Computed values

CsKAlF5 (Pmmm) / HSE06 hybrid DFT / calculated smallest direct band-gap energy Eg,dir 8.27 eV
β-SnSe (Cmcm) / HSE06 hybrid DFT / calculated smallest direct band-gap energy Eg,dir 0.59 eV; vs expt.: SnSe (orthorhombic (GeS-type, Pnma)): smallest direct gap = 1.07 eV (single crystal, 20 K, photoreflectance)
KNaPtH4 (potassium sodium platinum hydride) (Pmmm) / r2SCANh / calculated smallest direct band-gap energy Eg,dir 1.58 eV / crystal density 4.09 g/cm3
Eu2ZrNb2O10 (europium zirconium niobium oxide) (I41/a) / r2SCAN meta-GGA / calculated smallest direct band-gap energy Eg,dir 0.73 eV